Computed values

Task: estimate the PET-MAD-S 1.6 (machine-learned potential) result for AgCu2Al in P3m1, trigonal.
Answer: Hill shear modulus 28.16 GPa, polycrystalline Young's modulus (Hill) 78.36 GPa, C11 212.1 GPa, C12 84.72 GPa, C13 73.47 GPa and C33 195.8 GPa

Q: What does MACE-MPA-0 (machine-learned potential) give for Eu2SnTiO6 in P4/mmm?
A: The Hill shear modulus is 90.80 GPa, the polycrystalline Young's modulus (Hill) is 229.9 GPa, the C11 is 296.6 GPa, the C12 is 94.34 GPa, the C13 is 96.59 GPa and the C33 is 303.9 GPa.

Q: What does PET-OMat-S (machine-learned potential) give for AgLiCl2 in R-3m?
A: The Hill shear modulus is 4.53 GPa, the polycrystalline Young's modulus (Hill) is 13.03 GPa, the C11 is 46.14 GPa, the C12 is 26.21 GPa, the C13 is 27.16 GPa and the C33 is 56.50 GPa.

Q: What does PET-OMat-S (machine-learned potential) give for In4SbAs2P in P-42m, tetragonal?
A: The Hill shear modulus is 24.32 GPa, the polycrystalline Young's modulus (Hill) is 62.05 GPa, the C11 is 67.57 GPa, the C12 is 35.41 GPa, the C13 is 35.43 GPa and the C33 is 67.44 GPa.

Q: What does MACE-MPA-0 (machine-learned potential) give for Pt2HgCoO4 in P2/m?
A: The Hill shear modulus is 42.76 GPa and the polycrystalline Young's modulus (Hill) is 115.1 GPa.

Experiment gives Mg2Ge (Fm-3m) a shear modulus of 46.9 GPa (single crystal, isotropic average of measured single-crystal elastic constants), a C11 of 118 GPa (single crystal, 298 K, adiabatic), a C12 of 23 GPa (sound velocities) and a C44 of 47 GPa (single crystal, 298 K, adiabatic).
Task: estimate the PET-MAD-S 1.6+D3(BJ) (machine-learned potential) result for antifluorite Mg2Ge in Fm-3m.
Answer: Hill shear modulus 47.95 GPa, polycrystalline Young's modulus (Hill) 112.6 GPa, C11 123.9 GPa, C12 24.32 GPa, C44 46.75 GPa and Poisson's ratio (Hill) 0.174

Q: What does MACE-MPA-0 (machine-learned potential) give for InAl3SbAs3 in R3m?
A: The Hill shear modulus is 24.76 GPa, the polycrystalline Young's modulus (Hill) is 65.41 GPa, the C11 is 99.22 GPa, the C12 is 41.91 GPa, the C13 is 38.13 GPa and the C33 is 113.0 GPa.

As measured, WSi2 (I4/mmm) has a shear modulus of 204 GPa. As measured, WSi2 (tetragonal, I4/mmm) has a Young's modulus of 438 GPa.
Q: What does SevenNet-0 (machine-learned potential) give for hexagonal tungsten disilicide in P6222, hexagonal?
A: The Hill shear modulus is 41.21 GPa, the polycrystalline Young's modulus (Hill) is 116.3 GPa, the C11 is 279.4 GPa, the C12 is 160.8 GPa, the C13 is 207.6 GPa and the C33 is 247.7 GPa.

Task: estimate the PET-OMat-S (machine-learned potential) result for LaMnAg2 in P4/mmm, tetragonal.
Answer: Hill shear modulus 20.60 GPa, polycrystalline Young's modulus (Hill) 55.39 GPa, C11 64.50 GPa, C12 51.20 GPa, C13 55.22 GPa and C33 95.25 GPa

Q: What does MACE-MPA-0 (machine-learned potential) give for Nb2CuCo in P4/mmm, tetragonal?
A: The Hill shear modulus is 47.63 GPa, the polycrystalline Young's modulus (Hill) is 130.0 GPa, the Γ-point frequency of the computational cell's topmost phonon branch is 189.2 cm-1, the Poisson's ratio (Hill) is 0.364, the longitudinal wave speed c_L in a polycrystal is 5.078 km/s and the speed of sound (shear waves, polycrystal) is 2.345 km/s.

Q: What does RPBE give for Ga2AlSb3 in P3m1, trigonal?
A: The Hill shear modulus is 26.63 GPa, the polycrystalline Young's modulus (Hill) is 65.68 GPa, the C11 is 80.77 GPa, the C12 is 23.40 GPa, the C13 is 17.99 GPa and the C33 is 89.00 GPa.

Task: estimate the PBE result for ScAuGe in F-43m, cubic.
Answer: Hill shear modulus 39.05 GPa, polycrystalline Young's modulus (Hill) 103.2 GPa, C11 127.9 GPa, C12 80.43 GPa and C44 54.51 GPa

As measured, MgO (Fm-3m) has a shear modulus of 130.3 GPa (cubic), a Young's modulus of 310 GPa (ceramic, typical value), a Poisson's ratio of 0.185 (isotropic average of measured elastic constants), a longitudinal speed of sound of 9.708 km/s (rock salt, 298 K, Hill average from single-crystal constants, ultrasonic pulse), a transverse speed of sound of 6.03 km/s (295 K, Voigt-Reuss-Hill average of measured elastic constants) and a Debye temperature of 936 K (periclase, from elastic constants, from room-temperature mean sound velocity).
Task: estimate the PET-OMat-S (machine-learned potential) result for MgO in Fm-3m.
Answer: Hill shear modulus 116.5 GPa, polycrystalline Young's modulus (Hill) 278.6 GPa, Poisson's ratio (Hill) 0.196, longitudinal wave speed c_L in a polycrystal 9.418 km/s, speed of sound (shear waves, polycrystal) 5.793 km/s and θ_D^el 894.2 K

Task: estimate the r2SCAN result for hexagonal sodium antimonide in P63/mmc, hexagonal.
Answer: Hill shear modulus 13.85 GPa, polycrystalline Young's modulus (Hill) 34.11 GPa, C11 46.10 GPa, C12 15.50 GPa and C13 4.24 GPa

Q: What does SevenNet-l3i5 (machine-learned potential) give for Pb2ZrHfO6 in P4/mmm?
A: The Hill shear modulus is 77.57 GPa, the polycrystalline Young's modulus (Hill) is 200.2 GPa, the C11 is 257.3 GPa, the C12 is 133.0 GPa, the C13 is 87.40 GPa and the C33 is 302.6 GPa.

Task: estimate the MACE-MPA-0 (machine-learned potential) result for K3ClI2 in P-3m1, trigonal.
Answer: Hill shear modulus 6.77 GPa, polycrystalline Young's modulus (Hill) 17.30 GPa, C11 21.41 GPa, C12 8.28 GPa, C13 9.46 GPa and C33 19.09 GPa

Q: What does rigid-ion Morse (force field) give for Zr2TiSiO8 in I-4m2?
A: The Hill shear modulus is 83.18 GPa, the polycrystalline Young's modulus (Hill) is 222.8 GPa, the C11 is 433.3 GPa, the C12 is 152.3 GPa, the C13 is 126.5 GPa and the C33 is 407.1 GPa.

Q: What does Stillinger-Weber (force field) give for Hg2SSe in P3m1?
A: The Hill shear modulus is 21.30 GPa, the polycrystalline Young's modulus (Hill) is 57.09 GPa, the C11 is 89.76 GPa, the C12 is 46.86 GPa, the C13 is 42.13 GPa and the C33 is 93.57 GPa.

Q: What does MACE-MPA-0 (machine-learned potential) give for LaFePS in P4/nmm?
A: The Hill shear modulus is 40.18 GPa, the polycrystalline Young's modulus (Hill) is 107.9 GPa, the C11 is 172.7 GPa, the C12 is 45.28 GPa, the C13 is 109.8 GPa and the C33 is 198.6 GPa.

Q: What does PET-OMat-S (machine-learned potential) give for Nb3Ru3SnGeSi2 in Pm, monoclinic?
A: The Hill shear modulus is 54.78 GPa, the polycrystalline Young's modulus (Hill) is 147.2 GPa, the Poisson's ratio (Hill) is 0.344, the longitudinal wave speed c_L in a polycrystal is 5.390 km/s, the speed of sound (shear waves, polycrystal) is 2.630 km/s and the θ_D^el is 339.5 K.

Q: What does r2SCAN give for PbSiC2 in P3m1, trigonal?
A: The Hill shear modulus is 97.73 GPa, the polycrystalline Young's modulus (Hill) is 239.5 GPa, the C11 is 283.5 GPa, the C12 is 79.38 GPa and the C13 is 56.85 GPa.

Q: What does SevenNet-l3i5 (machine-learned potential) give for AuGaTe2 in P4/mmm, tetragonal (ordered P4/mmm structure with 50% unlike-atom pairs)?
A: The Hill shear modulus is 20.11 GPa, the polycrystalline Young's modulus (Hill) is 54.00 GPa, the Γ-point frequency of the computational cell's topmost phonon branch is 122.5 cm-1 and the energy relative to the ordered P4/nmm structure is -2.005 meV per atom.

Q: What does PBEsol give for RbClF2 in R-3m, rhombohedral?
A: The Hill shear modulus is 10.27 GPa, the polycrystalline Young's modulus (Hill) is 26.59 GPa, the C11 is 29.77 GPa, the C12 is 14.14 GPa and the C13 is 14.93 GPa.

Q: What does MACE-MPA-0 (machine-learned potential) give for HfMg2 in Fd-3m, cubic?
A: The Hill shear modulus is 37.87 GPa, the polycrystalline Young's modulus (Hill) is 97.05 GPa, the C11 is 124.5 GPa, the C12 is 48.76 GPa, the C44 is 37.86 GPa and the Poisson's ratio (Hill) is 0.281.

Task: estimate the PBE+D3(BJ) result for GeSSe in P3m1, trigonal.
Answer: Hill shear modulus 22.00 GPa, polycrystalline Young's modulus (Hill) 55.82 GPa, C11 125.4 GPa, C12 44.77 GPa, C13 17.45 GPa and C33 34.45 GPa

Task: estimate the PBE result for AlSc2N3 in Immm, orthorhombic.
Answer: Hill shear modulus 147.5 GPa and polycrystalline Young's modulus (Hill) 357.9 GPa

Q: What does Stillinger-Weber (force field) give for Hg7S5Se2 in R3m, rhombohedral?
A: The Hill shear modulus is 22.44 GPa, the polycrystalline Young's modulus (Hill) is 60.20 GPa, the C11 is 96.25 GPa, the C12 is 48.65 GPa, the C13 is 44.89 GPa and the C33 is 99.15 GPa.

As measured, W (Im-3m) has a shear modulus of 150 GPa and a Poisson's ratio of 0.28 (bulk). As measured, W (bcc, Im-3m) has a Young's modulus of 410 GPa (293 K).
Task: estimate the EAM (force field) result for face-centered cubic tungsten (remark: doubtful: the cell is unstable against strain in DFT).
Answer: Hill shear modulus 251.4 GPa, polycrystalline Young's modulus (Hill) 661.0 GPa, C11 700.1 GPa, C12 541.2 GPa, C44 516.1 GPa and Poisson's ratio (Hill) 0.315

Q: What does PET-MAD-S 1.6 (machine-learned potential) give for GaAl2Sb3 in I-4m2?
A: The Hill shear modulus is 26.74 GPa, the polycrystalline Young's modulus (Hill) is 68.15 GPa, the C11 is 91.59 GPa, the C12 is 20.78 GPa, the C13 is 38.54 GPa and the C33 is 74.14 GPa.

Q: What does rigid-ion Morse (force field) give for Mg3ZnO4 in P3m1, trigonal?
A: The Hill shear modulus is 32.88 GPa, the polycrystalline Young's modulus (Hill) is 90.88 GPa, the C11 is 176.6 GPa, the C12 is 120.7 GPa, the C13 is 94.49 GPa and the C33 is 182.7 GPa.

Q: What does PBEsol give for CsKMgSe2 in P-4m2?
A: The Hill shear modulus is 8.76 GPa, the polycrystalline Young's modulus (Hill) is 23.57 GPa, the C11 is 34.48 GPa, the C12 is 22.37 GPa and the C13 is 17.29 GPa.

Task: estimate the MACE-MPA-0 (machine-learned potential) result for lutetium niobate (LuNbO4) in Cmmm, orthorhombic.
Answer: Hill shear modulus 77.83 GPa, polycrystalline Young's modulus (Hill) 202.8 GPa, Poisson's ratio (Hill) 0.303, longitudinal wave speed c_L in a polycrystal 6.268 km/s, speed of sound (shear waves, polycrystal) 3.332 km/s and θ_D^el 470.2 K